First-principles data

Formula & Space group & System & Theory & Remark & Volume [Å³/atom] & lab value \\
\hline
In$_3$Al$_3$GaSbAs$_6$ & Cm & - & SevenNet-l3i5 (machine-learned potential) & - & 26.9 & - \\
NiAs-type AlAs & P63/mmc & - & MACE-MPA-0 (machine-learned potential) & - & 18.6 & AlAs (F-43m): volume 22.67 Å³/atom (diffraction) \\
Cs$_4$TlCl$_5$ & I4 & -2.4% uniaxial strain along [100] & SevenNet-l3i5+D3(BJ) (machine-learned potential) & - & 39.7 & - \\
ZrAl & Pnma & - & HSE12s & - & 19.3 & - \\
CoIrGe$_2$ & Pmc2$_1$ & - & hybrid DFT (HSE06) & - & 13.8 & - \\
Ta$_5$Pd$_2$ & I4/mmm & - & DFT (PBEsol) & - & 16.7 & - \\
K$_3$VO$_4$ (potassium orthovanadate) & I$\bar{4}$2m & -2% biaxial strain in the (001) plane & PET-OMat-S (machine-learned potential) & - & 20.7 & unstrained K3VO4 (I-42m): volume 17.82 Å³/atom (diffraction) \\
Mg5Y & Cmmm & - & DFT (r2SCAN) & - & 24.4 & - \\
CrB2 & R-3m & - & MACE-MPA-0 (machine-learned potential) & - & 7.8 & CrB2 (P6/mmm): volume 7.82 Å³/atom (diffraction) \\
Cd$_2$Hg$_2$SeS$_2$Te & Pm & - & SevenNet-l3i5 (machine-learned potential) & - & 29.8 & - \\
half-Heusler HfPtGe & - & at 15 GPa & DFT (r2SCAN) & - & 17.8 & - \\
MgSn$_2$Bi$_2$ & Cmc2$_1$ & - & hybrid DFT (HSE06) & - & 29.7 & - \\
CrFeCoPb & F$\bar{4}$3m & - & hybrid DFT (HSE06) & doubtful & 17.7 & - \\
Y$_2$AgSi & Fm$\bar{3}$m & - & DFT (PBEsol) & - & 21.8 & - \\
SrCaSb & I4/mmm & at 2 GPa & MACE-MPA-0+D3(BJ) (machine-learned potential) & - & 31.5 & - \\
ScIn2AlO6 & C2/m & - & SG4 & - & 11.0 & - \\
BaMgO$_2$ & P4/nmm & at 4 GPa & MACE-MPA-0 (machine-learned potential) & - & 15.1 & - \\
27R-silicon carbide & R3m & - & MACE-MPA-0+D3(BJ) (machine-learned potential) & - & 10.4 & volume 10.34 Å³/atom (27-layer polytype, diffraction) \\
Ba$_2$ScBiO$_6$ & R$\bar{3}$ & - & WC & - & 14.8 & - \\
BaPb2N2 & P-3m1 & - & BEEF-vdW & - & 23.5 & - \\
Rh$_4$As$_4$Te$_3$S & Cm & - & MACE-MPA-0 (machine-learned potential) & - & 20.1 & - \\
Ta$_2$TiNb$_3$ & R$\bar{3}$m & - & hybrid DFT (HSE06) & - & 18.0 & - \\
BaCaN$_{12}$ & Pm & - & hybrid DFT (HSE06) & - & 14.9 & - \\
ScTiP$_2$ & P4/mmm & - & hybrid DFT (HSE06) & - & 16.7 & - \\
Ru$_2$GeGa & P4/mmm & - & DFT (PBEsol) & - & 13.4 & - \\
Al$_2$PSbO$_8$ & Cmmm & - & r2SCAN+D3(BJ) & - & 9.0 & - \\
CoNiZnSi & F-43m & - & DFT (PBEsol) & - & 10.9 & - \\
ZrSiC$_2$ & P3m1 & at 7.5 GPa & DFT (LDA) & - & 12.3 & - \\
Na3PS4 & Pmn21 & - & r2SCAN+D3(BJ) & - & 25.1 & Na3PS4 (P-421c): volume 21.44 Å³/atom (300 K, diffraction) \\
InGaTe$_2$ & R$\bar{3}$m & - & MS1 & - & 27.2 & - \\
Sc3OsRuAu & I4/mmm & - & PET-OMAD-S (machine-learned potential) & - & 16.8 & - \\
CaLaAg$_2$As$_2$ & P$\bar{3}$m1 & - & optB88-vdW & - & 23.2 & - \\